cubic ScN, neutral point defect V$_\text{Sc}$, cell size N$_{atoms}$ = 32 by PBEsol → maximum spin magnetic moment on a single atom 0.087 μB
Ni$_{6}$MnO$_{8}$ (space group R$\bar{3}$m, no. 166), neutral point defect V$_\text{Ni}$ (site 2 of 2), cell size N$_{atoms}$ = 30 by PBEsol+U → maximum spin magnetic moment on a single atom 3.066 μB
NaInSe$_{2}$ (space group R$\bar{3}$m, no. 166), point defect Ti$_\text{In}$, 14.3% Ti doping by LDA → maximum spin magnetic moment on a single atom 0.660 μB
FeOF (space group Pmn2$_{1}$, no. 31) by PW91 → maximum spin magnetic moment on a single atom 3.477 μB; vs lab value: FeOF (tetragonal, P42/mnm): ordered moment 4.8 μB (for Fe, neutron diffraction)
CoCO3 (space group R-3c) by PW91 → maximum spin magnetic moment on a single atom 2.513 μB
Ge$_{3}$Si (space group C2/m, no. 12), point defect Mn$_\text{Si}$, site fraction 1/12 by LDA → maximum spin magnetic moment on a single atom 2.651 μB
PbGe3O8 (space group Immm), neutral Ge vacancy (site 2 of 2), 24-atom cell by PBEsol (remark: doubtful) → maximum spin magnetic moment on a single atom 0.763 μB
ilmenite-type LiNbO$_{3}$ (space group R$\bar{3}$, no. 148), neutral point defect Nb$_\text{Li}$, cell size N$_{atoms}$ = 40 by PBE (remark: doubtful) → maximum spin magnetic moment on a single atom 0.737 μB
MnHfO3 (space group R3c) by PBE → maximum spin magnetic moment on a single atom 4.370 μB
MgZnF$_{4}$ (space group Cmmm, no. 65), neutral point defect V$_\text{Mg}$, 24-atom simulation cell, -2% equibiaxial strain parallel to (001), a {001} plane of the underlying tetragonal lattice by PBE+D3 → maximum spin magnetic moment on a single atom 0.288 μB
MgAl2O4 (space group Imma), neutral Mg-on-Al antisite (4-fold site), 28-atom cell by r2SCAN → maximum spin magnetic moment on a single atom 0.189 μB
Ga3Al2N5 (space group R3m), neutral Al vacancy (site 2 of 2), 40-atom cell by PBEsol → maximum spin magnetic moment on a single atom 0.428 μB
wolframite-type MnMoO$_{4}$ by mBJ → maximum spin magnetic moment on a single atom 4.225 μB
CdMnCl4 (space group C2/m), sheet, 1 layer by HSE06 → maximum spin magnetic moment on a single atom 4.579 μB
TiVO$_{4}$ (010) surface (space group Pc, no. 7), d$_{slab}$ = 9.1 Å by PBEsol → maximum spin magnetic moment on a single atom 1.067 μB
alpha-CsHF$_{2}$ (space group I4/mcm, no. 140), point defect S$_\text{F}$, site fraction 1/16 by PBEsol (remark: doubtful) → maximum spin magnetic moment on a single atom 0.517 μB
NbTaTi$_{2}$O$_{8}$ (space group C2/m, no. 12) by LDA → maximum spin magnetic moment on a single atom 0.000 μB
double perovskite Ba$_{2}$NiMoO$_{6}$ by PBE → maximum spin magnetic moment on a single atom 1.584 μB; vs lab value: ordered moment 2.04 μB (for Ni, neutron powder diffraction)
VF$_{4}$, 2D form by r2SCAN → maximum spin magnetic moment on a single atom 1.002 μB
B2 CoFe (space group Pm-3m) by PBE → maximum spin magnetic moment on a single atom 2.780 μB; vs lab value: ordered moment 3 μB (CuZn type, for Fe, ordered state)
Ti3VO8 (space group P1) by PBEsol → maximum spin magnetic moment on a single atom 0.655 μB
Co2NiCl5Br (space group Cm) by vdW-DF2 → maximum spin magnetic moment on a single atom 2.548 μB
InAlN$_{2}$ (space group P3m1, no. 156), neutral point defect V$_\text{In}$, cell size N$_{atoms}$ = 36 by PBEsol (remark: doubtful) → maximum spin magnetic moment on a single atom 0.444 μB
ilmenite NiTiO$_{3}$ (0001) surface, d$_{slab}$ = 13.8 Å by PBE → maximum spin magnetic moment on a single atom 1.517 μB